Calculated properties

DFT (PBEsol) gives Na(Sr) in SrCaC2As4 (Pmmm) (1 in 4) (remark: doubtful: it includes the strain energy of another functional's geometry) a substitution energy of 1.68 eV.
DFT (PBEsol) predicts that CsTlTiF6 (P3m1) (remark: doubtful) has a me* of 6.76 m_e.
r2SCAN meta-GGA gives V(Si)^{0} (site 1 of 2) in kyanite (Al2SiO5) (32-atom cell) a total spin moment ms of the cell of 4 Bohr magnetons.
DFT (PBE) predicts that H(i)^{0} in Al6P5N (P31m) (36-atom cell, from the pure elements) has a formation energy of 1.71 eV.
r2SCAN meta-GGA predicts that AlI3O9 (P63) has an a-axis length of 9.020 Å, a unit cell dimension c of 5.245 Å, a density of 4.957 g/cm³, an average distance from each atom to its closest neighbor of 1.821 Å and a mean nearest-neighbour (NN) distance of aluminum for a coordination number of 6 of 1.905 Å.
AM05 predicts that a sheet of In5GaTe5Se has an E_f of -0.34 eV per atom.
DFT (PBEsol) predicts that the (11-20) surface of CuPt-ordered InGaP2 (R3m) (8.0 Å film) has an average distance from each atom to its closest neighbor of 2.383 Å, a slab thickness d between the centres of the outermost atoms of 6.770 Å and a smallest interatomic separation of 2.323 Å.
r²SCAN+D3(BJ) gives Al2PSb (P-4m2) a harmonic average of the effective mass of holes over crystal directions of 0.262 m_e.
In experiments on Sb (R-3m), a = 4.299, c = 11.251 Å (A7, 293 K). DFT (PBE) predicts that rhombohedral antimony has an a-axis length of 4.377 Å and a unit cell dimension c of 11.49 Å.
SCAN gives Nb3B2 (P4/mbm) an electronic density of states near the Fermi level (within about 0.4 eV) of 0.288 states/eV per atom.
LDA+U gives Bi2V2O7Cl (P1) (far pair) a total spin moment ms of the cell of 2 Bohr magnetons and a largest on-site spin moment of 0.982 Bohr magnetons.
DFT (PBE) gives Sr2TiRuO6 (P4/mmm) an a-axis length of 5.608 Å and a unit cell dimension c of 3.897 Å.
RPBE predicts that MoCoSi (F-43m) has an electronic density of states near the Fermi level (within about 0.2 eV) of 1.496 states/eV per atom, a mean Fermi velocity ⟨vF⟩ of 1.849 10⁵ m/s and a largest on-site spin moment of 0.000 Bohr magnetons.
PBE+D3 predicts that Si(P) in paraelectric cesium dihydrogen phosphate (1 in 4) (remark: doubtful: it includes the strain energy of another functional's geometry) has a substitution energy of 0.98 eV.
DFT (PBEsol) gives a WPtNi(100) slab (Imm2) (6.8 Å film) an electronic density of states near the Fermi level (within about 0.2 eV) of 0.855 states/eV per atom.
Measurements on GaS (3-layer polytype, R-3m) find a band gap of 2.55 eV (film, room-temperature photoluminescence). DFT-LDA predicts that a two-dimensional crystal of GaS (gallium(II) sulfide) (R-3m) (2 layers) has a computed energy gap of 1.71 eV.
DFT (PBEsol) gives Bi(Te) in Mg3CTe (Pm-3m) (1 in 8) a substitution energy of 1.56 eV.
optB88-vdW gives the (100) surface of Te (Cmmm) (9.0 Å film) a specific surface energy of 0.43 J m-2.
Measurements on bulk Mo3Al (A15, Pm-3n) find a band gap of 0 eV (a metal, no gap). DFT-LDA predicts that the (010) surface of Mo3Al (Immm) (6.6 Å film) has a computed energy gap of 0.00 eV.
HSE06@PBE predicts that a sheet of Ga8Se5TeS2 (remark: doubtful) has an EA of 3.39 eV.
DFT (PBE) gives InAlAsSb (R3m) a V/N of 29.9 Å^3/atom.
WC gives a two-dimensional crystal of Hf3SnS6Se2 (remark: doubtful: it includes the strain energy of another functional's geometry) an E_mix (reference: Sn2S3Se and Hf2S3Se sheets of the same type) of 42.02 meV atom⁻¹.
DFT-LDA predicts that Hf3ZrSe3STe4 (Cm) has a computed energy gap of 0.00 eV.
DFT (PBEsol) gives a neutral Zn-on-P antisite in LiZnPS4 (I-4) (35-atom cell) a mean outward displacement of first-shell atoms from the defect site of 0.181 Å and a largest atomic shift in the host crystal of 0.275 Å.